{"compound": "Si₄GeC₃", "space_group": "P-43m, #215", "system": "(001) plane strained biaxially by +1%", "method": "GGA-PBEsol", "calculated density [g cm⁻³]": 3.574, "mean NN distance [Å]": 2.001, "minimum distance from Si to its nearest neighbors [Å]": 1.969, "distance from Si to its farthest first-shell neighbor [Å]": 2.219, "out-of-plane strain normal to (001) [%]": -0.814}
{"compound": "NiCo₂Si₆", "space_group": "I4/mmm, #139", "system": "uniaxial strain ε = -1% along [100]", "method": "GGA-PBE", "lowest ω_opt(Γ) (< 0 if imaginary) [cm-1]": 146.0}
{"compound": "zinc-blende InP", "space_group": "F-43m", "method": "GGA-PBE", "lattice constant a [Å]": 5.965, "calculated density [g cm⁻³]": 4.563, "mean NN distance [Å]": 2.583, "measured": "a = 5.86 Å (zinc blende, powder XRD), density = 4.81 g/cm³"}
{"compound": "WMoSe₄", "space_group": "P-3m1, #164", "system": "under uniaxial strain of +2.4% in the [11-20] direction, other dimensions fixed", "method": "PBE+D3(BJ)", "mean NN distance [Å]": 2.530, "minimum distance from Se to its nearest neighbors [Å]": 2.526, "distance from Se to its farthest first-shell neighbor [Å]": 2.549}
{"compound": "W₃S₅Se", "system": "freestanding sheet, uniaxial ε = +2.25% along the shortest lattice translation", "method": "GLLB-SC", "conduction-band effective mass [mₑ]": 0.29}
{"compound": "WSiC₂", "space_group": "P6₃mc, #186", "system": "(11-20) plane strained biaxially by -1%", "method": "GGA-PBEsol", "out-of-plane strain normal to (11-20) [%]": 0.730}
{"compound": "B3 aluminum monophosphide", "method": "PET-MAD-S 1.6 (machine-learned potential)", "volume [Å^3/atom]": 20.5}
{"compound": "MoW₃O₁₂", "space_group": "I4mm, #107", "system": "+1% equibiaxial strain in (001), other strain components zero", "method": "PET-OMAD-S (machine-learned potential)", "elastic strain energy [meV/atom]": 4.314, "average in-plane normal stress (+ tensile, − compressive) [GPa]": 4.887}
{"compound": "VTa₃O₁₀", "space_group": "Pm, #6", "system": "(100) plane strained biaxially by -0.75%", "method": "PET-MAD-S 1.6 (machine-learned potential)", "remark": "without LO-TO splitting", "highest Γ-point phonon frequency [cm-1]": 1003}
{"compound": "Ga2InAlP4", "space_group": "P3m1", "system": "P3m1 order with 10% unlike pairs", "method": "HSE06@PBE", "theoretical band gap [eV]": 1.67}
{"compound": "AlCuCoTi", "space_group": "P4mm, #99", "system": "(001) plane strained biaxially by -0.8%", "method": "PET-OMat-S (machine-learned potential)", "volume [Å^3/atom]": 13.1}
{"compound": "Nb2W3C2N3", "space_group": "Pm", "system": "+1% biaxial strain in the (010) plane", "method": "LDA", "density of states within about 0.2 eV of the Fermi energy [states/eV per atom]": 0.174, "average in-plane normal stress (+ tensile, − compressive) [GPa]": 8.143}